DFT results

| Compound | Symmetry | Case | Method | Calculated band gap E_g [eV] | expt. |
|---|---|---|---|---|---|
| CsYZnSe3 | Cmcm | on the r2SCAN+rVV10 structure | B3LYP | 3.49 | optical gap = 2.29 eV (orthorhombic, (001) face) |
| Sr5Nb4O15 | P-3c1 | - | r2SCAN+D3 | 3.43 | optical gap = 4.04 eV (at an unstated temperature, from the onset of diffuse reflectance, on a powder) |
| Tl2Hg3Te4 | C2/c | structure relaxed with r2SCAN+rVV10 | r2SCAN0 | 2.13 | optical gap = 0.9 eV (at an unstated temperature) |
| cubic CsPbCl3 | Pm-3m | on the r2SCAN+rVV10 structure | G0W0 from r2SCAN | 3.84 | - |
| pyrite-type rhodium diselenide | Pa-3 | - | MS2 | 0.00 | RhSe2 (phase not stated): optical gap = 0.6 eV (300 K, direct) |
| iseite (Mn2Mo3O8) | - | DFT+U geometry obtained with the r2SCAN functional | LAK | 1.46 | - |
| cubic hafnium(IV) nitride | - | - | r2SCAN+rVV10, corrected for spin-orbit coupling | 1.23 | band gap = 1.8 eV (cubic Th3P4 type, nearly direct; spectroscopy combined with theory, soft X-ray spectroscopy) |
| orthorhombic alpha-copper(I) thiocyanate | - | - | r2SCANh | 3.42 | CuSCN (β): optical gap = 3.6 eV (p-type, excess CNS, diffuse reflectance) |
| La3Te4 | I-43d | at the HSE06 geometry | HSE06 with spin-orbit coupling | 0.00 | - |
| 2H-molybdenum diselenide | P6_3/mmc | - | HSE06+D3 | 1.12 | band gap = 1.1 eV (layer-type) |
| iron orthosilicate olivine | - | - | r2SCAN0 | 4.29 | - |
| RbPb2Cl5 | P2_1/c | - | LAK | 4.26 | band gap = 4.83 eV (monoclinic) |